Simulation summary

formula	space group	functional	cell volume per atom [Å³ per atom]	lab value
CrMoO4F	P4/nmm	r²SCAN+U	13.1	-
Rb₂MoO₂F₄	Ama2, orthorhombic	r²SCAN	16.7	-
Hf₄PtGa₃	Pmm2, orthorhombic	r²SCAN	18.7	-
Tl₂TcCl₄F₂	C2/m, monoclinic	r²SCAN+rVV10	22.5	-
Sr₂Ti₆O₁₁N₂	Cm, monoclinic	r²SCAN	12.5	-
CaAu2F12	P-4m2	r²SCAN+rVV10	15.6	volume 14.15 Å³/atom (diffraction)
Cs₃PrAc₂Te₆	C2/m, monoclinic	r²SCAN+rVV10	44.3	-
Cu₆AgGa₆	Immm, orthorhombic	r²SCAN	14.0	-
LiCeCd6	P4/mmm	r²SCAN	22.4	-
Au₃GeBi₂	Imm2, orthorhombic	r²SCAN	22.7	-
Ti₂Pd₃Ag	P4/mmm, tetragonal	r²SCAN	15.8	-
ZrWSi	Pnma, orthorhombic	r²SCAN	16.8	-
PtBe	Pm3̄m, cubic	r²SCAN	11.3	-
KNaAgBr₃	P2₁/m, monoclinic	r²SCAN+rVV10	29.1	-
SrInGe	P6₃/mmc, hexagonal	r²SCAN	28.2	-
C15 GdRh₂	-	r²SCAN	17.7	-
SrHg₂Br₆	C2/m, monoclinic	r²SCAN+rVV10	32.5	-
CaLa₂Y₆	P1̄, triclinic	r²SCAN	35.2	-
Sc₅RhIn₄	P4/mmm, tetragonal	r²SCAN	21.2	-
Mn₅Si₂O₁₀	P2₁/c, monoclinic	r²SCAN+U	11.3	-
Li₇N₂I	R3m, rhombohedral	r²SCAN	13.8	-
GaTiF₆	P1̄, triclinic	r²SCAN+U	12.5	-
CrRh₃	Pm3̄m, cubic	r²SCAN	13.6	-
BaLaPt2	P4/mmm	r²SCAN	26.3	-
Sr₂Fe₂O₅	Pbam, orthorhombic	r²SCAN+U	13.0	Sr2Fe2O5 (Ima2): volume 13.57 Å³/atom (diffraction)
K₄CeU₃S₈	R3̄m, rhombohedral	r²SCAN+rVV10	27.1	-
Nb₄WIr₅	P4/mmm, tetragonal	r²SCAN	15.6	-
SrLaSe₂	P4/mmm, tetragonal	r²SCAN+rVV10	28.9	-
HfZr2In	P4/mmm	r²SCAN	22.7	-
Ca₂AgAu₃Sn₄	P4̄m2, tetragonal	r²SCAN	24.2	-
Na₂LaCeSn₂	P6̄m2, hexagonal	r²SCAN	30.2	-
ScCr₄Al₈	I4/mmm, tetragonal	r²SCAN	15.8	-